With HSE06, we obtain for CaSO4 (#180) a calculated maximum gap around the Fermi energy of 7.626 eV and a calculated gap between the highest occupied and lowest unoccupied levels of 7.626 eV.
Calculations on Cd2Sn2AsP3 (C2) with HSE06 yield a calculated maximum gap around the Fermi energy of 0.946 eV and a calculated gap between the highest occupied and lowest unoccupied levels of 0.946 eV.
With PBEsol, we obtain for Zn substituting for Li in LiCuO (I4/mmm) (1 in 12) a calculated maximum gap around the Fermi energy of 0.808 eV and a calculated gap between the highest occupied and lowest unoccupied levels of 0.000 eV.
With HSE06@PBE, we obtain for Zn-site Mg in Cd2ZnTe3 (#156) (1/4 substitution) a calculated maximum gap around the Fermi energy of 1.419 eV and a calculated gap between the highest occupied and lowest unoccupied levels of 1.419 eV.
With PBEsol, we obtain for ZrGeO4 (#125) a calculated maximum gap around the Fermi energy of 3.580 eV and a calculated gap between the highest occupied and lowest unoccupied levels of 3.580 eV.
Calculations on Sn2SSe3 (#10) with SCAN yield a calculated maximum gap around the Fermi energy of 0.905 eV and a calculated gap between the highest occupied and lowest unoccupied levels of 0.905 eV.
With PBEsol, we obtain for neutral C on the Si site in GeSiC2 (#160) (supercell of 28 atoms) a calculated maximum gap around the Fermi energy of 1.304 eV and a calculated gap between the highest occupied and lowest unoccupied levels of 1.304 eV.
Calculations on the neutral Sn vacancy in Zn2Sn3O8 (#186) (supercell of 26 atoms) with r2SCAN yield a calculated maximum gap around the Fermi energy of 0.638 eV and a calculated gap between the highest occupied and lowest unoccupied levels of 0.227 eV.
With HSE06@PBE, we obtain for Cd-site Zn in MgCdSe2 (#156) (1/9 substitution) a calculated maximum gap around the Fermi energy of 2.223 eV and a calculated gap between the highest occupied and lowest unoccupied levels of 2.223 eV.
Calculations on InGaN2 (#160) with HSE06@PBE yield a calculated maximum gap around the Fermi energy of 1.161 eV and a calculated gap between the highest occupied and lowest unoccupied levels of 1.161 eV. Experiment gives In0.5Ga0.5N (alloy, wurtzite, P63mc) a band gap of 1.75 eV (film, 295 K, optical absorption).
With HSE06@PBE, we obtain for neutral As on the Al site (next to 2 As and 2 Sb) in Al3As2Sb (#8) (supercell of 30 atoms) a calculated maximum gap around the Fermi energy of 0.685 eV and a calculated gap between the highest occupied and lowest unoccupied levels of 0.685 eV.
Calculations on N-site Ge in 2H-AlN (+2.4% (0001) epitaxial strain, dopant fraction 1/24) with HSE06+D3(BJ)-ATM yield a calculated maximum gap around the Fermi energy of 1.937 eV, a calculated gap between the highest occupied and lowest unoccupied levels of 1.176 eV, a net magnetic moment of the simulation cell (spin only) of 1 μ_B and a maximum spin magnetic moment on a single atom of 0.169 μ_B. When undoped AlN (hexagonal, P63mc) is measured, the band gap is 6.28 eV (0 K).
With HSE06@PBE, we obtain for S-site Te in galena (PbS) (#225) (1/16 substitution) a calculated maximum gap around the Fermi energy of 0.814 eV and a calculated gap between the highest occupied and lowest unoccupied levels of 0.814 eV. Experimentally, undoped PbS (Fm-3m) has a band gap of 0.41 eV (powder, diffuse reflectance).
Calculations on the neutral Al vacancy (6-fold site) in InGaAl2O6 (#8) (supercell of 30 atoms) with HSE06 yield a calculated maximum gap around the Fermi energy of 2.185 eV, a calculated gap between the highest occupied and lowest unoccupied levels of 1.361 eV, a net magnetic moment of the simulation cell (spin only) of 3 μ_B and a maximum spin magnetic moment on a single atom of 0.689 μ_B.
Calculations on Al2AsP (#115) with LDA yield a calculated maximum gap around the Fermi energy of 1.243 eV and a calculated gap between the highest occupied and lowest unoccupied levels of 1.243 eV.
With HSE06, we obtain for SnGe3Si2N8 (Pm) a calculated maximum gap around the Fermi energy of 3.708 eV and a calculated gap between the highest occupied and lowest unoccupied levels of 3.708 eV.